First-principles data

compound & space group & system & theory & remark & result & measured \\
\hline
monoclinic AlHO$_{5}$Se & C2/c & with the lattice vectors of HAlSO$_{5}$ & DFT-HSE06 & - & theoretical smallest direct gap 5.721 eV & - \\
monoclinic C$_{26}$H$_{16}$Te$_{2}$ & P2$_{1}$/c & - & r2SCAN0 & - & theoretical smallest direct gap 3.475 eV & - \\
triclinic AgAuBaSeSiTe$_{3}$ & P1 & - & WC & - & theoretical smallest direct gap 0.468 eV & - \\
rhombohedral I$_{2}$KTl & R$\bar{3}$m & 8 GPa & DD-RSH-CAM & - & theoretical smallest direct gap 4.122 eV & - \\
trigonal HgMgS$_{2}$ & P3m1 & 2 GPa & HSE06@PBE & - & theoretical smallest direct gap 1.806 eV & - \\
Mg2SnCdSe4 & C2/m & -1.5% biaxial strain in the (010) plane & GW (G₀W₀@PBEsol) & - & theoretical smallest direct gap 2.074 eV & - \\
cubic B$_{6}$Ba & Pm$\bar{3}$m & - & MS0 & doubtful: the gap is so narrow that the bands may be crossed or inverted & theoretical smallest direct gap 0.114 eV & - \\
orthorhombic Cd$_{3}$GeS$_{3}$Te & Amm2 & - & DD-r2SCANH & - & theoretical smallest direct gap 2.218 eV & - \\
trigonal CsF$_{6}$GaHg & P312 & - & SCAN0 & - & theoretical smallest direct gap 6.234 eV & - \\
C5H4Br2OS2 & C2/c & at 3 GPa & HLE16 & - & theoretical smallest direct gap 2.586 eV & - \\
rhombohedral AgI$_{5}$In$_{4}$ & R$\bar{3}$m & - & DFT-HSE06 & - & theoretical smallest direct gap 1.838 eV; hole mass (harmonic mean over directions) 0.323 m_e; elastic constant C11 16.43 GPa; elastic constant C12 18.35 GPa; elastic constant C13 14.42 GPa; elastic constant C33 23.84 GPa & - \\
cubic OZn & F$\bar{4}$3m & [110]–[001] shear strain: +2.25% & DFT-HSE06 & - & theoretical smallest direct gap 2.364 eV; median energy of the optical transitions 9.110 eV & unstrained OZn (zinc blende, F-43m): band gap 3.27 eV \\
tetragonal AgCd$_{2}$GaTe$_{4}$ & I$\bar{4}$2m & - & RS-DDH & - & theoretical smallest direct gap 1.089 eV & - \\
monoclinic Ba$_{2}$O$_{2}$SnTe$_{2}$ & P2$_{1}$/m & - & WC & - & theoretical smallest direct gap 1.313 eV & - \\
hexagonal BaBiLi & P6$_{3}$/mmc & - & SCAN0 & - & theoretical smallest direct gap 1.952 eV & - \\
TaNbO5 & P4/nmm & - & MS-B86bl & - & theoretical smallest direct gap 2.931 eV & - \\
C52H62Si2 & P-1 & at 1.5 GPa & HSE06+D3(BJ) & - & theoretical smallest direct gap 0.824 eV & - \\
triclinic As$_{2}$Ga$_{3}$InPSb & P1 & - & DFT-HSE06 & - & theoretical smallest direct gap 0.911 eV; hole mass (harmonic mean over directions) 0.133 m_e & - \\
triclinic C$_{16}$H$_{24}$Cl$_{2}$N$_{2}$O$_{4}$ & P$\bar{1}$ & - & HISS & - & theoretical smallest direct gap 2.959 eV & - \\
CuZnScO3 & P3m1 & - & optB88-vdW & - & theoretical smallest direct gap 0.490 eV & - \\
orthorhombic Nb$_{2}$O$_{5}$ & Pmma & (001) biaxial strain, ε = -1% & DFT-HSE06 & - & theoretical smallest direct gap 3.439 eV & unstrained Nb2O5 (orthorhombic, Pbam): band gap 3.5 eV \\
SrTlO6Br & P312 & on the lattice of SrTlO6I & DD-r2SCANH & - & theoretical smallest direct gap 3.185 eV & - \\
rhombohedral Al$_{2}$Ga$_{2}$Lu$_{3}$N$_{7}$ & R3m & - & DFT-r2SCAN & - & theoretical smallest direct gap 1.517 eV & - \\
trigonal BiCsHIn & P3m1 & (0001) biaxial strain, ε = +2% & DFT-r2SCAN & doubtful: the gap is so narrow that the bands may be crossed or inverted & theoretical smallest direct gap 0.138 eV & - \\
tetragonal Rb$_{2}$SnTe$_{4}$Zn & I$\bar{4}$2m & - & PBEsol+U & - & theoretical smallest direct gap 1.084 eV & - \\
monoclinic Ag$_{2}$HgSe$_{3}$SiTe & Cm & +1.5% biaxial strain parallel to (010), zero out-of-plane strain & HSE12s & - & theoretical smallest direct gap 0.881 eV & - \\
PbSnTeSe & Pmm2 & -1.5% uniaxial strain along [100] & DFT-r2SCAN & - & theoretical smallest direct gap 0.172 eV & - \\
alpha-NbO$_{2}$ & I4$_{1}$/a & +1% biaxial strain parallel to (001), zero out-of-plane strain & optB86b-vdW & - & theoretical smallest direct gap 0.495 eV & - \\
BaGa2Se2Te2 & Cccm & - & DFT-HSE06 & - & theoretical smallest direct gap 1.951 eV; hole mass (harmonic mean over directions) 0.629 m_e; shear modulus (Hill average) 14.27 GPa; Young's modulus (Hill average) 35.88 GPa; Poisson's ratio (Hill average) 0.258; longitudinal speed of sound in a polycrystal 2.970 km/s & - \\
rhombohedral Ag$_{3}$S$_{3}$TaTe & R3m & - & DFT-r2SCAN & - & theoretical smallest direct gap 2.348 eV & - \\
tetragonal Bi$_{2}$OSr$_{5}$Te & P4/mmm & - & DFT-HSE06 & - & theoretical smallest direct gap 1.401 eV; shear modulus (Hill average) 24.87 GPa; Young's modulus (Hill average) 61.39 GPa; elastic constant C11 78.48 GPa; elastic constant C12 20.45 GPa; elastic constant C13 19.34 GPa & - \\
2H-WS2 & P63/mmc & - & r2SCAN+rVV10 & - & theoretical smallest direct gap 1.992 eV & smallest direct gap 1.97 eV (spectroscopic ellipsometry) \\